{"compound": "TiTaNbIr", "space_group": "F-43m", "system": "(110) surface, 11.2 Å film", "method": "MS-B86bl", "density of states within about 0.2 eV of the Fermi level [states/eV per atom]": 0.926}
{"compound": "YRh₄Si₂", "space_group": "P4₂/mnm", "system": "neutral missing Y atom, supercell size: 28 atoms", "method": "PBEsol", "density of states within about 0.4 eV of the Fermi level [states/eV per atom]": 0.736}
{"compound": "MgSc2Co", "space_group": "P4/mmm", "system": "(110) surface, 8.8 Å film", "method": "r2SCAN", "density of states within about 0.2 eV of the Fermi level [states/eV per atom]": 0.454, "spin polarisation near the Fermi level [%]": 24.62, "largest spin moment on one atom [μB]": 1.195}
{"compound": "Fe₃Ga₂ (101̄1) surface", "space_group": "R3̄m", "system": "film 4.2 angstroms in thickness", "method": "MACE-MPA-0 (machine-learned potential)", "surface energy [J/m2]": 1.39}
{"compound": "K₂IClF₂", "space_group": "I4mm", "method": "HSE06", "calculated band gap [eV]": 2.76}
{"compound": "SrLa4Pt4", "system": "(100) film, about 10 Å thick (on the ordered crystal's own axes), with Y for the outermost La", "method": "rVV10", "density of states within about 0.2 eV of the Fermi level [states/eV per atom]": 0.675}
{"compound": "CmCl₃", "space_group": "P6₃/m", "method": "PBEsol", "calculated band gap [eV]": 2.67}
{"compound": "Al5GaSe6", "space_group": "Cm", "method": "HSE06+D3(BJ)", "energy of formation [eV/atom]": -0.76}
{"compound": "defect chalcopyrite zinc gallium selenide", "system": "Cu on the Zn site, 1-in-5 replacement", "method": "r²SCAN+D4+SOC", "remark": "doubtful: it includes the strain energy of another functional's geometry", "substitution energy [eV]": 1.79}
{"compound": "CoPt₃Ni₂", "space_group": "C2/m", "system": "neutral Pt-on-Ni antisite defect (site 3 of 3), supercell size: 36 atoms", "method": "r2SCAN", "net spin moment of the cell [μB]": 29.75, "largest spin moment on one atom [μB]": 2.203}
{"compound": "Nb2Ru", "space_group": "P-3m1", "system": "(10-10) surface, 7.8 Å film", "method": "PET-OMat-S (machine-learned potential)", "surface energy [J/m2]": 2.44}
{"compound": "Ni₁₂AlSi₃", "space_group": "P4/mmm", "system": "Pt on the Ni site (site 3 of 5), doped with 4.17% platinum", "method": "PBEsol", "density of states within about 0.4 eV of the Fermi level [states/eV per atom]": 0.779}
{"compound": "MgHfZn", "space_group": "P4/nmm", "method": "HSE06", "remark": "doubtful: it includes the strain energy of another functional's geometry", "energy of formation [eV/atom]": -0.10}
{"compound": "CaCdPH", "space_group": "P6₃mc", "method": "HSE06", "calculated widest gap near the Fermi level [eV]": 1.875, "calculated gap between filled and empty levels [eV]": 1.875}
{"compound": "PbCdSn₂Te₄", "space_group": "C2/m", "method": "rev-vdW-DF2", "calculated band gap [eV]": 0.00}
{"compound": "rock-salt zirconium nitride", "system": "O on the N site, 1-in-16 replacement", "method": "LDA", "remark": "doubtful: it includes the strain energy of another functional's geometry", "substitution energy [eV]": -1.51}
{"compound": "AgIn", "space_group": "P6/mmm", "method": "OFR2", "remark": "doubtful: it includes the strain energy of another functional's geometry", "energy of formation [eV/atom]": -0.02}
{"compound": "Ta3In", "space_group": "Pm-3n", "system": "Cd substituting for In, 1 in 8", "method": "HSE06", "density of states within about 0.4 eV of the Fermi level [states/eV per atom]": 0.960}
{"compound": "Eu2GeAs2", "space_group": "Cmc21", "method": "PBEsol", "density [g/cm³]": 7.277, "mean distance to the nearest neighbour [Å]": 2.713, "lattice constant a [Å]": 4.041, "lattice constant b [Å]": 18.98, "lattice constant c [Å]": 6.264, "mean distance from Eu to its 6 nearest neighbours [Å]": 3.059}
{"compound": "Y₂AgGe₂", "space_group": "P4/mbm", "system": "neutral Ge-on-Ag antisite defect, supercell size: 30 atoms", "method": "HISS", "density of states within about 0.4 eV of the Fermi level [states/eV per atom]": 0.298}
{"compound": "Mn2Rh3Si", "space_group": "Cmmm", "method": "PBEsol", "density of states within about 0.4 eV of the Fermi level [states/eV per atom]": 0.454, "spin polarisation near the Fermi level [%]": 39.95, "largest spin moment on one atom [μB]": 3.803}
{"compound": "Ru2RhCo5", "space_group": "P3m1", "method": "r2SCAN", "density of states within about 0.4 eV of the Fermi level [states/eV per atom]": 1.006, "spin polarisation near the Fermi level [%]": -22.67, "largest spin moment on one atom [μB]": 2.022}
{"compound": "TiCoAl", "space_group": "P63/mmc", "system": "Zn substituting for Al (site 1 of 2), 1 in 12", "method": "LDA", "remark": "doubtful: the average over energy may be far from the value at the Fermi level itself, and can even change the other way", "density of states within about 0.4 eV of the Fermi level [states/eV per atom]": 0.427}
{"compound": "TlCdSbBr₆", "space_group": "P312", "method": "r²SCAN+rVV10", "volume [Å³/atom]": 34.7}
{"compound": "MoReS₄", "space_group": "Pmmn", "system": "2D sheet, 2 monolayers", "method": "r²SCAN+D3(BJ)", "calculated band gap [eV]": 0.00}
{"compound": "ZrSnS₄", "space_group": "C2/m", "method": "HSE06+D3(BJ)", "calculated smallest direct gap [eV]": 2.064}
{"compound": "CsLiTlBi", "space_group": "R3m", "system": "neutral interstitial Bi, relative to the pure elements, supercell of 32 atoms", "method": "r²SCAN+SOC", "remark": "doubtful: it includes the strain energy of another functional's geometry", "defect formation energy [eV]": 0.63}
{"compound": "MoOCl₄ (molybdenum oxytetrachloride)", "space_group": "I4", "method": "LDA", "volume [Å³/atom]": 19.5}
{"compound": "Ca3PtAl3Sn2", "system": "(10-10) film, about 12 Å thick (on the ordered crystal's own axes), with Sr for the outermost Ca", "method": "LDA", "density of states within about 0.2 eV of the Fermi level [states/eV per atom]": 0.494}
{"compound": "Au₂InSn", "system": "(100)-cut slab, ~8 Å thick ({11-20} of the parent hexagonal lattice)", "method": "PBEsol", "work function [eV]": 4.45}
{"compound": "Ti2Co2Al", "space_group": "P4/mbm", "system": "(100) surface, 6.8 Å film", "method": "r2SCAN", "density of states within about 0.2 eV of the Fermi level [states/eV per atom]": 0.971}
{"compound": "β-bismuth tantalate", "method": "r²SCAN+D3(BJ)-ATM", "calculated widest gap near the Fermi level [eV]": 3.363, "calculated gap between filled and empty levels [eV]": 3.363, "measured": "band gap = 2.77 eV (powder, UV-visible diffuse reflectance)"}